According to PET-OMat-S (machine-learned potential), FePtPd<sub>2</sub>Ni<sub>4</sub> intermetallic in P4mm, No. 99 has a V/N of 12.8 A^3/atom. According to PBEsol, C15 ThIr<sub>2</sub> has a V/N of 18.4 A^3/atom. In experiments on it, the volume is 18.60 Å³/atom (diffraction). At the HSE06@PBE level, a freestanding sheet of SnSSe (under an in-plane biaxial strain of +2%) (remark: doubtful) shows an ionization potential (IP) of 7.01 eV. At the PBEsol level, Hf<sub>3</sub>SnO<sub>8</sub> (hafnium tin oxide) in P-43m, No. 215 (remark: doubtful) shows a directional harmonic mean hole mass ⟨1/m<sub>h</sub>*⟩⁻¹ of 1.596 m₀. At the PBE level, LuAlO<sub>3</sub> (lutetium aluminum oxide) in R3m, No. 160 shows a computed E<sub>g</sub>^dir of 3.663 eV. At the HSE06@PBE level, t-HfO<sub>2</sub> (+1% axial strain in the [001] direction) shows a computed E<sub>g</sub>^dir of 6.586 eV. As measured, unstrained HfO2 (monoclinic, P21/c) has a smallest direct gap of 5.61 eV (powder, 300 K, diffuse reflectance). At the SevenNet-l3i5 (machine-learned potential) level, Y<sub>2</sub>MnCoO<sub>6</sub> (yttrium manganese cobalt oxide) in P-6m2, No. 187 (remark: not the ground state) shows a V/N of 12.8 A^3/atom. According to vdW-DF2, Li<sub>3</sub>AgAuBr<sub>5</sub> (lithium silver gold bromide) in Imm2, No. 44 has a V/N of 25.1 A^3/atom. According to rev-vdW-DF2, alpha-GeS has a V/N of 20.9 A^3/atom. Experimentally, it has a volume of 20.48 Å³/atom (diffraction). According to GW (G0W0@PBEsol), ordered Hf<sub>0.75</sub>Zr<sub>0.25</sub>O<sub>2</sub> in P-42m, No. 111 has a computed E<sub>g</sub> of 6.13 eV. At the MACE-MPA-0 (machine-learned potential) level, InGaSeTe in P4<sub>2</sub>/mcm, No. 132 shows a highest zone-center phonon frequency of the computed cell of 242.4 cm⁻¹ and an E − E(Fmmm ordering) of 5.901 meV/atom. According to LDA, EuZnSiSe<sub>4</sub> in Ama2, No. 40 (-0.5% biaxial strain parallel to (010)) has a maximum spin magnetic moment on a single atom of 6.622 Bohr magnetons, an E<sub>strained</sub> − E<sub>unstrained</sub> of 0.325 meV/atom and an avg. in-plane stress (+ = tension) of -0.376 GPa. At the LDA level, NbSeTe in P-3m1, No. 164 (remark: doubtful) shows a density of electronic states g(E) within roughly 0.4 eV on either side of the Fermi level of 0.757 states/eV per atom. At the r2SCAN level, SnSi7 in P-43m shows a bulk modulus of 87 GPa. At the PBEsol level, a freestanding sheet of HfPtSe<sub>2</sub>Te<sub>2</sub> (remark: doubtful) shows an ionization potential (IP) of 4.64 eV. According to r²SCAN+D3(BJ), SiSe<sub>2</sub> in Pa-3, No. 205 has a density of electronic states g(E) within roughly 0.4 eV on either side of the Fermi level of 0.336 states/eV per atom and a ΔE (vs. Ibam phase) of 469.3 meV/atom. At the PBE level, TiNi2Al in Fm-3m shows a bulk modulus of 165 GPa. At the PBEsol level, MnFePtCo in P4mm (+2.4% biaxial strain in the (100) plane) (remark: doubtful) shows a length of lattice vector c of 6.727 Å, a crystallographic density D<sub>x</sub> of 11.86 g/cm³, a mean nearest-neighbor separation of 2.506 Å, a shortest Co–neighbor distance in the first coordination shell of 2.421 Å, a largest Co–ligand distance in the first coordination shell of 2.815 Å and an ε<sub>zz</sub> (z normal to the (100) plane) of -1.928 %. According to MACE-MPA-0 (machine-learned potential), CrMoN2 in P-3m1 (P-3m1 order with 12% unlike pairs) has a bulk modulus of 361 GPa. At the SCAN level, Mn2Ge2Se3Te in Pm shows a density of electronic states g(E) within roughly 0.2 eV on either side of the Fermi level of 0.072 states/eV per atom, a spin polarization P close to the Fermi level of 40.02 % and a maximum spin magnetic moment on a single atom of 4.371 Bohr magnetons. According to WC, SrSi<sub>2</sub> (strontium silicide) in P-3m1, No. 164 has a V/N of 23.1 A^3/atom. When SrSi2 (P4132) is measured, the volume is 23.26 Å³/atom (diffraction). At the r2SCAN level, Ge<sub>5</sub>C<sub>3</sub> in P3m1, No. 156 (at 12 gigapascals) shows a computed E<sub>g</sub> of 0.00 eV. At the PBE level, ZrMg<sub>3</sub> intermetallic in Pm-3m, No. 221 shows a lowest zone-center optical phonon frequency (negative if imaginary) of 191.2 cm⁻¹. According to PBE, MnSn2 in I4/mcm has a density of electronic states g(E) within roughly 0.2 eV on either side of the Fermi level of 0.521 states/eV per atom, a spin polarization P close to the Fermi level of -32.72 % and a maximum spin magnetic moment on a single atom of 2.267 Bohr magnetons. In experiments on it, the ordered moment is 2.33 μB (for Mn, neutron diffraction). According to revPBE, Na<sub>2</sub>LiAsO<sub>4</sub> in P-6m2, No. 187 (remark: without LO-TO splitting) has a maximum zone-center phonon frequency (no LO-TO splitting) of 780 cm⁻¹. At the PBE level, Co3NiCu in R3m (-1.6% uniaxial strain along [0001]) shows a density of electronic states g(E) within roughly 0.2 eV on either side of the Fermi level of 0.899 states/eV per atom, a spin polarization P close to the Fermi level of -65.12 % and a maximum spin magnetic moment on a single atom of 1.611 Bohr magnetons. At the r²SCAN+rVV10 level, BiMnO<sub>3</sub> (bismuth manganese oxide) in C2/m, No. 12 (remark: doubtful: it includes the strain energy of another functional's geometry) shows a formation energy from the elements of -1.60 eV atom⁻¹. At the PET-MAD-S 1.6 (machine-learned potential) level, Ba<sub>2</sub>Hf<sub>2</sub>N<sub>3</sub>H<sub>3</sub> in P-4m2, No. 115 shows a Hill shear modulus of 66.70 GPa, a Young's modulus E in the Hill approximation of 165.2 GPa, a C11 of 193.7 GPa, a C12 of 72.46 GPa, a C13 of 58.22 GPa and a C33 of 182.3 GPa. At the PBEsol level, Nb<sub>2</sub>Ti<sub>6</sub>Si<sub>7</sub>Ge in Pmmm, No. 47 (under +1.5% shear between [100] and [010]) shows a computed E<sub>g</sub> of 0.00 eV. According to WC, V<sub>2</sub>NbCN<sub>2</sub> in Immm, No. 71 has a density of electronic states g(E) within roughly 0.2 eV on either side of the Fermi level of 0.644 states/eV per atom. According to PET-MAD-S 1.6 (machine-learned potential), ScGa2In3N6 in Cm has a lowest zone-center optical phonon frequency (negative if imaginary) of 91.51 cm⁻¹. According to PET-OMat-S (machine-learned potential), Mg<sub>2</sub>LaTaN<sub>4</sub> (magnesium lanthanum tantalum nitride) in I-4m2, No. 119 has a formation energy from the elements of -0.99 eV atom⁻¹.